Simulation summary

r²SCAN+rVV10 run on Au3F8 (P21/c) finished: volume per atom = 14 Å³ per atom; vs lab value: volume 14.71 Å³/atom (diffraction)